First-principles data

r2SCAN+U predicts that Ni4O9Ta2 [Pbcn, no. 60] has a maximum atomic magnetic moment μ_max of 1.68 μB, a magnetization of 0.00 T and an energy gain of the FM state over the most stable alternative spin configuration of -13 meV per magnetic atom. r2SCAN+rVV10 predicts that YThSb2 [I41/amd] has a ΔHf of -1.2 eV atom⁻¹. r2SCAN meta-GGA predicts that ordered Ga0.2Al0.8 [I4/mmm, no. 139] has a vF (rms) of 15.10 10⁵ m/s, a ħω_p,a of 11.54 eV, an intraband plasma frequency for b-axis polarisation of 11.54 eV and a c-axis plasma energy ħω_p of 11.40 eV. derived from perturbation theory for the dielectric response (r2SCAN) predicts that BiTe2Tl [R-3m, no. 166] has a largest principal refractive index of 4.91 and a mean Born dynamical charge on Bi of 6.94 e. r2SCAN, harmonic gives B2O6SrTi [R-3, no. 148] a lowest optical phonon frequency ω_opt(Γ) in r2SCAN (< 0 if imaginary) of 126 1/cm, a r2SCAN wavenumber of the highest optical mode at Γ excluding the non-analytical term of 1230 1/cm, a lowest wavenumber of the cell-doubling phonons calculated with r2SCAN (negative if imaginary) of 54 1/cm, a softest unstable phonon frequency calculated with the r2SCAN functional (negative, or 0 if there is none) of 0 1/cm, a maximum phonon wavenumber at the r2SCAN level of 1401 1/cm and a mean phonon wavenumber at the r²SCAN level of 517 1/cm. r2SCAN+U predicts that F3Fe2O [Amm2, no. 38] has a maximum atomic magnetic moment μ_max of 3.93 μB, a magnetization of 0.17 T and an energy gain of the FM state over the most stable alternative spin configuration of -109 meV per magnetic atom. r2SCAN meta-GGA gives ordered Hf0.75Ti0.25NiGe [I-42m, no. 121] a ΔHf of -0.8 eV atom⁻¹. HSE06 hybrid DFT predicts that Bi2FeMnO6 [P1, no. 1] has a cell volume per atom of 13 A^3/atom. HSE06+D3 gives F2O6S4Te2 [P-1, no. 2] a calculated bandgap of 1.9 eV. r2SCAN+rVV10 gives Cu2Ag2Sn [P4/m] a shear modulus G of 29 GPa and a Young modulus of 81 GPa. r2SCAN meta-GGA gives Li5Si2B12 [C2] a TD-DFT optical penetration depth δp at λ = 30.4 nm of 93.4 nm, a TD-DFT optical penetration depth δp at λ = 58.4 nm of 18.2 nm, a reflectivity at 30.4 nm (TDDFT) of 0.36 % and a reflectivity at 58.4 nm (TDDFT) of 11.0 %. r2SCAN meta-GGA gives Zr5Al3N [P63/mcm] a theoretical density of 5.53 g cm⁻³, a formation energy ΔEcp relative to the most competing phases of 52 meV/atom, an E_coh of 5.69 eV atom⁻¹ and an electronic density of states at the Fermi level N(EF) of 0.62 per eV per atom. the Boltzmann equation for a metal (r2SCAN, scaled by Ziman's formula, with PBEsol's spin-orbit correction) gives AsTeSe4 [C2/m] a phonon-limited resistivity at 77 K from the Ziman formula (r2SCAN, including any spin-orbit correction) of 17.15 micro-ohm cm. r2SCAN meta-GGA gives CuGa4Mg2 [P4/mmm, no. 123] a spectral width of the hyperbolic region of 0.00 eV, a CIELAB chroma C*ab of 6, a color coordinate L* of 91, an a* value of 3, a colour coordinate b* of 5 and a lowest principal plasma energy of 5.85 eV. r2SCAN meta-GGA predicts that CN7Nb2Ti6 [Imm2, no. 44] has a ΔHf of -1.7 eV atom⁻¹. GW (G0W0@r2SCAN) gives BaWO3F2 [P21] (start: r²SCAN) a calculated bandgap of 6.0 eV. Boltzmann equation in r2SCAN+rVV10 gives AsInSe2Zn2 [Imm2, no. 44] (temperature: 300) an average κ_lat (r2SCAN+vdW, 300 K) of 10.5 W m⁻¹ K⁻¹, a lattice contribution to the thermal conductivity along the least conducting axis at 300 K, calculated by solving the BTE with the r²SCAN functional of 9.84 W m⁻¹ K⁻¹, an anisotropy factor κ_lat(max)/κ_lat(min) at T = 300 K from the BTE with the r2SCAN meta-GGA of 1.11, a r2SCAN BTE mode-averaged phonon linewidth normalized by frequency at 300 K of 1.35 % and a proportion of κL due to wave-like phonon tunnelling at 300 K (Boltzmann equation, r2SCAN) of 0.90 %. HSE06 hybrid DFT predicts that C2Li2Pd [P-3m1, no. 164] has a calculated bandgap of 0.5 eV. r2SCAN+rVV10 predicts that GeLi3Rh3Sn2TiZr2 [Imm2, no. 44] has a cell volume per atom of 16 A^3/atom. PBEsol+U, on the structure from r2SCAN+U gives FeO8SbTi2 [C2/m, no. 12] an ion-clamped dielectric constant of 6.78. Boltzmann equation in the hybrid HSE06+D3 predicts that AsP [Cmc2_1, no. 36] (temperature: 300) (remark: relaxed again to a c axis 7% shorter than its try's) has an orientationally averaged κph at T = 300 K from the BTE with HSE06 force constants of 19.01 W m⁻¹ K⁻¹, a smallest principal value of the HSE06 BTE lattice thermal conductivity tensor at 300 K of 4.60 W m⁻¹ K⁻¹, a κph anisotropy ratio (max/min, 300 K, HSE06-BTE) of 8.14, a mode-averaged relative phonon linewidth ⟨Γ/ω⟩ (HSE06 + BTE, 300 K) of 0.38 % and a ratio of coherences' conductivity κC to total lattice thermal conductivity at 300 K (Boltzmann equation, HSE06) of 0.12 %. HSEsol predicts that CaSe4Sm2 [I-42d, no. 122] (remark: without LO-TO splitting) has an ω_max(Γ) of 203 1/cm. r2SCAN+U predicts that La3MnON4 [I4/mcm] has a compression modulus of 147 GPa. Boltzmann equation in r2SCAN+rVV10 predicts that Cl3OPr2 [C2/m, no. 12] has a proportion of κL due to wave-like phonon tunnelling at 300 K (Boltzmann equation, r2SCAN) of 3.00 %, an anisotropy factor κ_lat(max)/κ_lat(min) at T = 300 K from the BTE with the r2SCAN meta-GGA of 3.17, a lattice contribution to the thermal conductivity along the least conducting axis at 300 K, calculated by solving the BTE with the r²SCAN functional of 1.93 W m⁻¹ K⁻¹, a r2SCAN BTE mode-averaged phonon linewidth normalized by frequency at 300 K of 1.50 % and an average κ_lat (r2SCAN+vdW, 300 K) of 3.8 W m⁻¹ K⁻¹. HSE06 hybrid DFT predicts that CaN2Sn [Fd-3m, no. 227] has a calculated min. direct gap of 2.89 eV. Experiment gives CaN2Sn (R-3m) a band gap of 2.3 eV (UV-vis diffuse reflectance). r2SCAN meta-GGA gives Co2Al5 [P63/mmc] a phonon-limited resistivity at 300 K along the most conductive direction (r2SCAN, with any spin-orbit correction) of 16.59 micro-ohm cm. HSE06 hybrid DFT predicts that GaNb3S6 [Cm] has a magnetic moment of 0.0 μB per atom. r2SCAN, quasi-harmonic to first order gives ordered Mg0.5Cd0.5SiAs2 [I-4, no. 82] an axial thermal expansivity (1/c)(dc/dT) at 300 K from the r2SCAN meta-GGA of -1.1 ppm/°C. r2SCAN+rVV10 gives a (010) slab of BBa2Ir [Cmcm, no. 63] a workfunction of 2.4 eV. Meep, on r2SCAN gives FePdSi [P-62m] a wire-grid polarizer extinction ratio at 193 nm of 23.6 dB and a transmission of the wire grid at 193 nm of 28 %. r2SCAN meta-GGA gives rock-salt GaN [Fm-3m] a compression modulus of 244 GPa. Experimentally, it has a bulk modulus of 208 GPa (rock salt, high-pressure phase, bulk sample, high-pressure X-ray diffraction). HSE06 hybrid DFT gives GeSbTe3 [R-3, no. 148] (carriers: both) a me* (HSE06, lightest direction) of 0.09 m0, a HSE06 electron effective mass along the heaviest direction of 0.52 m0, an assured conduction-band density of states effective mass at the HSE06 level of 0.15 m0, an electron Fermi-surface complexity factor calculated with the HSE06 hybrid functional of 1.3, an assured electron complexity factor (HSE06) of 1.3 and a HSE06 minimum direct CB1–CB2 splitting near the CBM of 0.92 eV.